With HSEsol, we obtain for CsMgAuSe2 (#67) a theoretical direct band gap of 2.90 eV, a crystallographic density Dx of 5.84 g/cm³ and an energy relative to competing phases of -18 meV atom⁻¹. With r²SCAN, we obtain for CuCrCl4 (#123) a theoretical direct band gap of 0.45 eV. Calculations on TlBr (P212121) with HSE06 yield a theoretical direct band gap of 3.07 eV. As measured, TlBr (Pm-3m) has a smallest direct gap of 3.05 eV (optical). With r²SCAN, we obtain for Ba2ScGaS5 (Ima2) a theoretical direct band gap of 1.87 eV. With r²SCAN, we obtain for Cr2(CN2)3 (chromium carbodiimide) (#167) a theoretical direct band gap of 1.96 eV. Calculations on Ba4P2Te (#166) with HSE06 yield a theoretical direct band gap of 2.02 eV. Calculations on BPO4 (boron phosphate) (#13) with r²SCAN yield a theoretical direct band gap of 8.10 eV. Calculations on TiPdGe (F-43m) with HSE06 yield a theoretical direct band gap of 2.01 eV. Calculations on Fe2OBr4 (#12) with r2SCAN+U yield a theoretical direct band gap of 1.91 eV. With HSE06, we obtain for Li2MgZnSb2 (P-4m2) a theoretical direct band gap of 1.54 eV. Calculations on α-sodium aluminate (#166) with r2SCAN0 yield a theoretical direct band gap of 8.33 eV, a crystallographic density Dx of 3.70 g/cm³ and an energy relative to competing phases of 21 meV atom⁻¹. Experiment gives it a density of 3.61 g/cm³ (α-NaFeO2 type, high-pressure form, synthesised at 110 kbar and 900 C). Calculations on ZnSc2S4 (#227) with HSE06 yield a theoretical direct band gap of 1.59 eV, a crystallographic density Dx of 3.25 g/cm³ and an energy relative to competing phases of 0 meV atom⁻¹. Experimentally, it has an optical gap of 2.1 eV (at 300 K, by optical measurement). Calculations on CsZn2(BO3)Cl2 (#155) with HSE06 yield a theoretical direct band gap of 5.95 eV, a crystallographic density Dx of 3.10 g/cm³ and an energy relative to competing phases of -17 meV atom⁻¹. Calculations on Cs2MnAt4 (I-42m) with r2SCAN+rVV10 yield a theoretical direct band gap of 2.90 eV. With r²SCAN, we obtain for CuAlS2 (P63mc) a theoretical direct band gap of 1.44 eV. Experiment gives CuAlS2 (chalcopyrite, I-42d) a band gap of 3.5 eV. With r2SCAN+U, we obtain for Co3V2O8 (cobalt orthovanadate) (#12) a theoretical direct band gap of 2.47 eV. With r2SCANh, we obtain for ordered Rb0.5Li0.5LuO2 (#160) a theoretical direct band gap of 4.66 eV, a crystallographic density Dx of 7.32 g/cm³ and an energy relative to competing phases of 47 meV atom⁻¹. Calculations on AgAlSiTe4 (#82) with HSE06 yield a theoretical direct band gap of 2.41 eV. Calculations on K2LiCrF6 (#123) with HSE06 yield a theoretical direct band gap of 5.17 eV and a crystallographic density Dx of 3.14 g/cm³. Calculations on perovskite LaZrO2N with HSE06 yield a theoretical direct band gap of 2.84 eV. Experimentally, it has a band gap of 2.8 eV. With HSE06, we obtain for Rb2Pt (#194) a theoretical direct band gap of 2.27 eV. With r2SCANh, we obtain for NaNO (P-1) a theoretical direct band gap of 3.62 eV, a crystallographic density Dx of 2.55 g/cm³ and an energy relative to competing phases of 105 meV atom⁻¹. Experiment gives NaNO (phase not stated) a density of 2.466 g/cm³ (303 K). Calculations on BiMoI4Br2 (#5) with r2SCAN+rVV10 yield a theoretical direct band gap of 2.14 eV. Calculations on Ti2N2ICl (Pmm2) with HSE06 yield a theoretical direct band gap of 0.36 eV.